Computed values

SevenNet-0 (machine-learned potential) predicts that K₄AgAuBi₂ (No. 12) has a volume of 36 Å³/atom. EAM (force field) gives NiAl4 (R-3m) (remark: doubtful: it relaxed to a cell whose proportions differ from the given one's by over 8%) a volume of 16 Å³/atom. PBE+SOC gives TaN (No. 186) a volume of 13 Å³/atom. As measured, TaN (P6/mmm) has a volume of 11.28 Å³/atom (diffraction). PET-OMat-S (machine-learned potential) predicts that pyrite-type CdSe₂ (+2% biaxial strain in the (001) plane) has a volume of 26 Å³/atom. rev-vdW-DF2 predicts that PbGeO₂ (No. 129) has a volume of 18 Å³/atom. PBE predicts that Mg₂ZnO₃ (No. 164) (-1.2% biaxial strain in the (0001) plane) has a volume of 10 Å³/atom. r2SCAN gives MgZn₃O₄ (No. 6) (+1.5% biaxial strain in the (010) plane) a volume of 12 Å³/atom. r²SCAN+D3(BJ) predicts that Ca₆GaN₅ (No. 193) has a volume of 17 Å³/atom. PBE predicts that ZrTi₅N₆ (No. 12) (+0.5% uniaxial strain along [100]) has a volume of 10 Å³/atom. PBE+U predicts that Na₂FeSnO₄ (No. 31) has a volume of 15 Å³/atom. PBEsol predicts that Fe3Co2Mn (P-3m1) (+1% biaxial strain in the (10-10) plane) has a volume of 11 Å³/atom. PBE+D3(BJ) gives W₄SeS₇ (No. 160) (-1% biaxial strain in the (0001) plane) a volume of 17 Å³/atom. r2SCAN predicts that InSnTe₂ (No. 123) (+1% biaxial strain in the (001) plane) has a volume of 32 Å³/atom. PBE predicts that ScGa₃O₆ (No. 146) (+2.25% uniaxial strain along [11-20]) has a volume of 11 Å³/atom. MACE-MPA-0 (machine-learned potential) gives Pb2RuTaO6 (P4/mmm) (+2% uniaxial strain along [001]) a volume of 14 Å³/atom. PET-OMAD-S (machine-learned potential) gives Sc2Zn2CP2 (P-6m2) a volume of 17 Å³/atom. PBE gives SnSi₃C₄ (No. 156) (+2% biaxial strain in the (0001) plane) a volume of 12 Å³/atom. LDA predicts that γ-Nb₅Si₃ has a volume of 16 Å³/atom. Experimentally, Nb5Si3 (I4/mcm) has a volume of 16.03 Å³/atom (diffraction). r2SCAN gives ferroelectric LiTaO₃ (No. 161) (-1.5% uniaxial strain along [11-20]) a volume of 10 Å³/atom. In the lab, unstrained LiTaO3 (R3c) shows a volume of 10.56 Å³/atom (diffraction). r²SCAN+rVV10 predicts that BaSrZr₂O₆ (No. 44) (at 8 GPa) has a volume of 14 Å³/atom. PBEsol gives Ti₂Ta₃C₃Sn₂ (No. 156) a volume of 17 Å³/atom. MACE-MPA-0 (machine-learned potential) gives Rb₂Pd₃Te₄ (No. 70) (+1% uniaxial strain along [100]) a volume of 32 Å³/atom. PBEsol gives Li2RhGaO4 (P-3m1) a volume of 11 Å³/atom. WC predicts that MgZnO₂ (No. 156) has a volume of 12 Å³/atom.